{"compound": "η′-Cu6Sn5", "method": "DFT-r2SCAN", "bulk elastic modulus [GPa]": 94, "lab value": "bulk modulus = 84.4 GPa (ultrasonic pulse-echo)"}
{"compound": "Ta4Ru5Rh", "space_group": "C2/m", "method": "DFT-r2SCAN", "bulk elastic modulus [GPa]": 276}
{"compound": "Tl2SnTe5", "space_group": "I4/mcm", "method": "r2SCAN+rVV10", "bulk elastic modulus [GPa]": 27}
{"compound": "KCa2Ni2Ru4Si2P4", "space_group": "I4/mmm", "method": "DFT-r2SCAN", "bulk elastic modulus [GPa]": 83}
{"compound": "Mn3Ni2Si", "space_group": "Fd-3m", "method": "DFT-r2SCAN", "bulk elastic modulus [GPa]": 135}
{"compound": "K2Li6CeO6", "space_group": "R-3", "method": "DFT-r2SCAN", "bulk elastic modulus [GPa]": 43}
{"compound": "Zn2Ga4Se5S3", "space_group": "Cm", "method": "DFT-r2SCAN", "bulk elastic modulus [GPa]": 49}
{"compound": "Cs10LaIr9O30", "space_group": "R-3m", "method": "DFT-r2SCAN", "bulk elastic modulus [GPa]": 54}
{"compound": "CoHf4(AsO4)6", "space_group": "R-3", "method": "r2SCAN+U", "bulk elastic modulus [GPa]": 88}
{"compound": "TiTaN", "space_group": "P2_1/m", "method": "DFT-r2SCAN", "bulk elastic modulus [GPa]": 247}
{"compound": "Pd5Pb", "space_group": "C2/m", "method": "DFT-r2SCAN", "bulk elastic modulus [GPa]": 153}
{"compound": "Ca8Mn15CoP16", "space_group": "P1", "method": "DFT-r2SCAN", "bulk elastic modulus [GPa]": 65}